First-principles data

Q: What does DFT (PBEsol) give for Cu2ZnSiS2Te2 in C2?
A: The computed minimum direct energy gap is 0.732 eV.

Q: What does LAK give for In₂ScN₃ in No. 156 (+2% (0001) biaxial strain)?
A: The computed minimum direct energy gap is 1.241 eV.

Q: What does HSE06 hybrid DFT give for Pb2CdSe2Te in P3m1?
A: The computed minimum direct energy gap is 0.996 eV.

Q: What does DSH give for AlB₄N₅ in No. 82?
A: The computed minimum direct energy gap is 6.790 eV.

Task: estimate the r2SCANh result for AlGa₂BP₄ in No. 38.
Answer: computed minimum direct energy gap 1.762 eV

Q: What does RS-DDH give for ZnCd3Se2Te2 in Amm2?
A: The computed minimum direct energy gap is 1.374 eV.

Task: estimate the DFT-LDA result for 2H-tungsten diselenide in No. 194 (shear strain of +2.25% between the [1-100] and [11-20] directions).
Answer: computed minimum direct energy gap 1.605 eV
When unstrained WSe2 (2H, P63/mmc) is measured, the smallest direct gap is 1.71 eV (77 K, A exciton transition energy, exciton binding not added).

Q: What does WC give for wolframite-type scandium niobate in No. 13?
A: The computed minimum direct energy gap is 3.342 eV.
In the lab, it shows a band gap of 4.8 eV (monoclinic wolframite-type, powder, UV-vis diffuse reflectance).

Task: estimate the rVV10 result for ThK₂Br₆ in No. 162 (under uniaxial strain of +2% in the [11-20] direction, other dimensions fixed).
Answer: computed minimum direct energy gap 3.830 eV

Task: estimate the WC result for Pb₂CsF₅ in No. 139 (under uniaxial strain of +1.6% in the [100] direction, other dimensions fixed).
Answer: computed minimum direct energy gap 3.543 eV

Task: estimate the HSE06 hybrid DFT result for PbCs₂Cl₂At₂ in No. 139 (+2% uniaxial deformation along [110]).
Answer: computed minimum direct energy gap 3.036 eV

Q: What does r2SCAN50 give for Al₂InBN₄ in No. 111 (at 7.5 GPa)?
A: The computed minimum direct energy gap is 6.473 eV.